First-principles data

vdW-DF-C09 gives rock-salt indium(III) nitride (at 1 GPa) a theoretical band gap of 0.00 eV. Experiment gives InN (phase not stated) a band gap of 0.7 eV (298 K, low doping, approximate).
rVV10 predicts that C10H10F6ClN2P (C2/m) has a theoretical band gap of 4.23 eV.
hybrid DFT (HSE06) predicts that Al5NAs2Bi2 (R3m) has a theoretical band gap of 0.00 eV.
DFT (r2SCAN) predicts that BaLaAgS3 (Cmcm) has a theoretical band gap of 2.19 eV.
DFT (PBEsol) predicts that Y3PdIn5 (P-62m) (+0.75% uniaxial strain along [1-100]) has a theoretical band gap of 0.00 eV.
optB86b-vdW+SOC predicts that UCo4In (F-43m) has a theoretical band gap of 0.00 eV.
DD-RSH-CAM predicts that BaPbScNbO6 (R3) has a theoretical band gap of 4.75 eV.
hybrid DFT (HSE06) gives La3YSc2O9 (P3m1) a theoretical band gap of 5.05 eV.
hybrid DFT (HSE06) predicts that Cr2Pd3Pt3 (Fmmm) (spins ferromagnetic) has a theoretical band gap of 0.00 eV.
DFT (PBEsol) gives RhNiCu2Al4 (Imm2) a theoretical band gap of 0.00 eV.
DFT (PBEsol) predicts that La2NiO4 (I4/mmm) (+5.4% shear strain between [100] and [001]) (remark: not the ground state) has a theoretical band gap of 0.00 eV. Experimentally, unstrained La2NiO4 (K2NiF4 type, I4/mmm) has a band gap of 4.0 eV.
mBEEF gives barium aluminum niobate (Ba2AlNbO6) (Fm-3m) (+1% biaxial strain in the (111) plane) a theoretical band gap of 3.50 eV.
r2SCAN+rVV10 gives Nd2FeCrO6 (P4/mmm) a theoretical band gap of 0.00 eV.
hybrid DFT (HSE06) gives BeHg4Se3S2 (Imm2) a theoretical band gap of 0.36 eV.
HISS predicts that C7H8N4Te (P21) (-1% biaxial strain in the (010) plane) has a theoretical band gap of 2.67 eV.
HSE06+D3(BJ) gives C40H42 (P-1) a theoretical band gap of 2.13 eV. As measured, C40H42 (P-1) has an optical gap of 2.47 eV (film, optical absorption onset).
MS0 predicts that TiO2(B) (C2/m) (+0.5% uniaxial strain along [100]) has a theoretical band gap of 3.32 eV. Measurements on TiO2 (TiO2 (B), C2/m) find a band gap of 3.0 eV (n-type).
MS2 predicts that Pb3WO6 (Fm-3m) (at 3 GPa) (remark: doubtful: the gap is so narrow that the bands may be crossed or inverted) has a theoretical band gap of 0.12 eV.
hybrid DFT (HSE06) predicts that Ta2Ga2O2BrCl7 (P1) has a theoretical band gap of 2.50 eV.
TM gives In3Ga3PSb5 (Pmm2) (-2.4% biaxial strain in the (001) plane) a theoretical band gap of 0.00 eV.
MS2 gives CdGaAlSe3Te (P1) a theoretical band gap of 2.07 eV.
hybrid DFT (HSE06) predicts that Li2HfSSe2 (C2/m) has a theoretical band gap of 1.63 eV.
DFT (PBEsol) gives LaPtGa3 (I4mm) (on the lattice of LaNiGa3) a theoretical band gap of 0.00 eV.
PBEsol+U predicts that Ca3NiMnO6 (R-3c) (-3.6% biaxial strain in the (11-20) plane) (remark: not the ground state) has a theoretical band gap of 2.52 eV.
TPSS predicts that Fe2Rh5Pt (I4/mmm) has a theoretical band gap of 0.00 eV.
PBEsol+DMFT gives Rh7Al (Fm-3m) a theoretical band gap of 0.00 eV.
hybrid DFT (HSE06) predicts that Cd4ZnSe5 (I-4) (-2.4% biaxial strain in the (001) plane) has a theoretical band gap of 1.59 eV.
hybrid DFT (HSE06) predicts that MnNi8Pt2Pd (Amm2) has a theoretical band gap of 0.00 eV.
DD-RSH-CAM predicts that C20H16Cl4Cu4As4 (P-1) has a theoretical band gap of 2.99 eV.
rev-vdW-DF2 gives VCu3 (P4/mmm) a theoretical band gap of 0.00 eV.
rev-vdW-DF2 gives SnIn2Se4 (R-3m) (R-3m order with 40% unlike pairs) a theoretical band gap of 0.00 eV.
DFT (r2SCAN) predicts that CoPt2Ni9 (P4/mmm) (-0.8% uniaxial strain along [100]) has a theoretical band gap of 0.00 eV.